DFT results

hexagonal barium niobium tungsten nitride (BaNbW2N6) (P6_3/mcm, hexagonal) was studied in r2SCAN, where its density equals 7.27 g/cm³, its decomposition energy ΔE_d (compound minus competing phases) equals 407 meV atom⁻¹, its cohesive energy equals 5.75 eV per atom and its electronic DOS g(E_F) equals 0.43 per eV per atom. Within r2SCAN+rVV10, KBaFeS4 (Pnma) is found to have a total magnetic moment per atom of 0.43 Bohr magnetons per atom. Within r2SCAN, monoclinic Fe-Pd-Pt compound Fe2Pd5Pt2(001) (C2/m, monoclinic) is found to have a vacuum work function of 5.00 eV. Within HSE06, orthorhombic LiCl·H2O (Pmma, orthorhombic) is found to have a calculated direct gap E_g^dir of 7.00 eV. Within r2SCAN, monoclinic lanthanum manganese oxide (La4Mn3O12) (C2/m, monoclinic) is found to have a volume per atom of 11.9 Å^3/atom. trigonal CaSO3 (P-3, trigonal) was studied in r2SCAN, where its total magnetic moment per atom equals 0.00 Bohr magnetons per atom. Within r2SCAN, AlB2-type ScB2 (P6/mmm) is found to have a total magnetic moment per atom of 0.00 Bohr magnetons per atom. Ag2HgSnSe2S2 (C2) was studied in r2SCAN+rVV10, where its incompressibility equals 42 GPa. tetragonal LiZn2BO4 (I-4, tetragonal) was studied in r2SCAN, where its volume per atom equals 9.3 Å^3/atom. Within r2SCAN, the (0001) surface plane of trigonal cesium lutetium gold antimonide (CsLuAu2Sb2) (P-3m1, trigonal) is found to have an E_surf of 0.33 J/m2. Within HSE06, orthorhombic Tl2TeO3 (Pban, orthorhombic) is found to have a calculated direct gap E_g^dir of 2.91 eV and a calculated band-gap energy (incl. SOC) of 2.83 eV. Within r2SCAN, Nb2CoAl3 (P4332) is found to have a formation enthalpy of -0.49 eV per atom. The (0001) surface of AgIn5Hf2(BO3)8 (R-3) was studied in r2SCAN, where its valence band maximum below the vacuum level equals 5.83 eV. orthorhombic zirconium titanium nitride (Zr5Ti4N10) (Cmc2_1, orthorhombic) was studied in r2SCAN, where its formation enthalpy equals -1.79 eV per atom. cubic Pd-Cu-In compound Pd3CuIn4 (Im-3m, cubic) was studied in r2SCAN+rVV10, where its formation enthalpy equals -0.42 eV per atom. cubic scandium tungsten carbide (ScWC2) (Fd-3m, cubic) was studied in r2SCAN, where its calculated VBM–CBM gap equals 0.00 eV. tetragonal CaMgAlPN4 (I-4, tetragonal) was studied in r2SCAN, where its incompressibility equals 150 GPa. orthorhombic Hf-Cu-Ga-Al compound HfCu6Ga4Al2 (Immm, orthorhombic) was studied in PBEsol, where its formation enthalpy equals -0.26 eV per atom. Within r2SCAN, the (104) surface of PrRu2Si2 (P4/nmm) is found to have an E_surf of 1.55 J/m2. Measurements on SnO2 (P42/mnm) find a density of 6.95 g/cm³ (298 K). Measurements on SnO2 (tetragonal, P42/mnm) find a cohesive energy of 1370 kJ/mol (atomization energy at 0 K). Within r2SCAN+rVV10, alpha-PbO2-type SnO2 (spin polarization neglected) is found to have a density of 7.07 g/cm³ and a cohesive energy of 4.95 eV per atom. Within r2SCAN+U, monoclinic CuFeGe2O6 (C2/c, monoclinic) is found to have an incompressibility of 84 GPa. Within RPA, on RPBE's structures, tetragonal Pt-Cu-Zn compound Pt2CuZn(111) (P4/mmm, tetragonal) (sites: 2) is found to have a RPA adsorption energy of CO of -1.38 eV. Within r2SCAN, H_i in cubic Sc-Cu compound Sc6Cu23 (Fm-3m, cubic) is found to have a change in total cell magnetisation on addition of one hydrogen atom of 0.00 μB. RbSeS (P-1) was studied in r2SCAN+rVV10, where its density equals 3.41 g/cm³, its decomposition energy ΔE_d (compound minus competing phases) equals 41 meV atom⁻¹ and its cohesive energy equals 2.99 eV per atom. Measurements on YTaO4 (P2/c) find a Young's modulus of 182 GPa (film, nanoindentation). Within r2SCAN, M'-YTaO4 is found to have a shear modulus G of 76.3 GPa and a modulus of elasticity of 197 GPa. orthorhombic molybdenum gallium silicide (Mo3GaSi5) (Fdd2, orthorhombic) was studied in r2SCAN, where its total magnetic moment per atom equals 0.00 Bohr magnetons per atom. In2SbSe2 (R-3m) was studied in r2SCAN+rVV10, where its formation enthalpy equals -0.51 eV per atom. monoclinic Ga2Ge2O7 (P2_1/c, monoclinic) was studied in r2SCAN, where its total magnetic moment per atom equals 0.00 Bohr magnetons per atom. Within r2SCAN, monoclinic Ti8Nb3SbO26 (P2/m, monoclinic) is found to have a density of 4.12 g/cm³, a decomposition energy ΔE_d (compound minus competing phases) of 30 meV atom⁻¹ and a cohesive energy of 6.51 eV per atom. The (0001) surface of Sr3Ru2O9 (R-3m) was studied in r2SCAN, where its vacuum work function equals 4.55 eV. The (130) surface plane of orthorhombic lanthanum titanium niobium nitride (LaTi3NbN5) (Cmc2_1, orthorhombic) was studied in r2SCAN, where its E_surf equals 1.22 J/m2. Within r2SCAN, Ca8Ga15AlO32 (Pm) is found to have a shear modulus G of 104 GPa and a modulus of elasticity of 264 GPa.